Computed values

r2SCAN+rVV10 predicts that rhombohedral Cs3Ag3Sb2 [#166] has a density of 5.54 g/cc, a formation energy with respect to competing phases of -13 meV/atom and a cohesion energy of 2.60 eV per atom.

r²SCAN gives rhombohedral Y6Fe7Al5 [#166] (remark: the magnetic order is undecided) a magnetization M of 0.69 Bohr magnetons per atom.

HSE gives trigonal K2Ag3Au3S4 [#164] a theoretical VBM–CBM gap of 2.24 eV.

In the lab, KSbS2 (C2/c) shows a band gap of 1.67 eV (polycrystal, 300 K, database entry flagged as not calculated). G0W0@r2SCAN predicts that KSbS2 [C2/c] (start: r²SCAN) has a smallest direct quasiparticle gap from G0W0 on top of r2SCAN of 2.92 eV and a difference between the direct and fundamental band gaps (G0W0 from r2SCAN) of 0.02 eV.

GGA-PBE gives orthorhombic SmRu [#62] (remark: 4f moments left out) a magnetization M of 0.00 Bohr magnetons per atom.

GGA-PBE predicts that Cs2CuVS4 [Fddd] (no spin) has a theoretical minimum direct energy gap of 1.52 eV.

GGA-PBE gives ZnBeO2 [Pna21] a modulus of rigidity of 82 GPa and a tensile modulus of 211 GPa.

HSE predicts that TlNbTeO6 [Ima2] has a V/N of 15.2 Å³ per atom.